First-principles data

r²SCAN run on α-tungsten(VI) oxide (space group P4/ncc, tetragonal) finished: computed E_gap = 1.54 eV [measured: WO3 (phase not stated): band gap = 2.8 eV (indirect, approximate)]
GGA-PBEsol run on TiCoNi2Al2 (space group P3m1, trigonal), ε_biax = +3% in the (0001) plane, all other strains zero finished: computed E_gap = 0.00 eV
r²SCAN run on rock-salt cobalt monoxide (remark: not the ground state) finished: computed E_gap = 0.00 eV
HSEsol run on VHfZrNbO8 (space group I-4) finished: computed E_gap = 2.42 eV
r²SCAN run on zinc-blende GaP (space group F-43m) finished: computed E_gap = 1.91 eV [measured: band gap = 2.26 eV (zinc blende, indirect)]
HSEsol run on GeBi3SbSe7 (space group P3m1, trigonal) (remark: doubtful: the step to a band edge, which was taken from another method's bands, may not hold here) finished: computed E_gap = 0.49 eV
PBE0 run on NaLaZr2O6 (space group Cm, monoclinic) finished: computed E_gap = 5.78 eV
GGA-PBE run on Co2PtNiSi4 (space group Pm, monoclinic), +2.25% [100]/[010] shear strain finished: computed E_gap = 0.00 eV
GW (G0W0@PBEsol) run on sodium hexafluoroyttrate (space group Fm-3m, cubic) finished: computed E_gap = 9.07 eV
WC run on CoNi4Si10 (space group R-3m, rhombohedral), -2.25% strain along the [0001] axis, no transverse cell relaxation finished: computed E_gap = 0.00 eV
PBE+D3(BJ) run on WNbS4 (space group P-6m2, hexagonal), ε_biax = +1% in the (0001) plane, all other strains zero finished: computed E_gap = 0.00 eV
rev-vdW-DF2 run on PtNi7Si8 (space group Cm, monoclinic), at 7.5 GPa finished: computed E_gap = 0.00 eV
GGA-PBEsol run on Ba2FeNbO6 (space group P4/mmm), P4/mmm order with 33% unlike pairs (remark: not the ground state) finished: computed E_gap = 0.00 eV
HSE run on yttrium indium oxide (space group R32, rhombohedral), lattice parameters set to YScO3 values finished: computed E_gap = 4.38 eV [measured: unstrained YInO3 (P63cm): band gap = 3.8 eV (powder, diffuse reflectance edge)]
HSE06@PBE run on 2H-WSSe, +4.5% [1-100]/[11-20] shear strain finished: computed E_gap = 1.22 eV [measured: WSSe (P3m1): optical gap = 1.89 eV (film, 1 layer, 4 K, reflectance contrast and photoluminescence)]
HSE06@PBE run on Cd2HgS2Se (space group Imm2, orthorhombic) finished: computed E_gap = 1.13 eV
DFT-LDA run on cubic calcium titanium oxide (space group Pm-3m, cubic) finished: computed E_gap = 1.82 eV [measured: CaTiO3 (Pnma): band gap = 3.4 eV (n-type)]
PBE+D3(BJ) run on In3GaS4 (space group P3m1, trigonal) finished: computed E_gap = 0.79 eV
HSE06@PBE run on stishovite (silicon dioxide) (space group P4_2/mnm, tetragonal), under uniaxial strain of -1.2% in the [110] direction finished: computed E_gap = 7.63 eV [measured: unstrained SiO2 (P42/mnm): optical gap = 8.75 eV (single crystal, 290 K, optical absorption threshold)]
GW (G0W0@PBEsol) run on wurtzite AlN (space group P63mc), at 3 GPa finished: computed E_gap = 5.75 eV [measured: AlN (wurtzite, P63mc) at ambient pressure: band gap = 6.2 eV (298 K)]
HSE06@PBE run on CSi2N4 (space group P21/m), +2% uniaxial strain along [010], other dimensions held finished: computed E_gap = 3.25 eV
PBE+D3(BJ) run on WTiS2Se2 (space group P-6m2, hexagonal), lattice parameters set to WNbS2Se2 values finished: computed E_gap = 0.00 eV
PBE+D3(BJ) run on Mg2CdSn5O8 (space group Pm, monoclinic) finished: computed E_gap = 0.19 eV
HSE06@PBE run on Ge3Si3N8 (space group C2, monoclinic), under uniaxial strain of +2.4% in the [100] direction finished: computed E_gap = 4.06 eV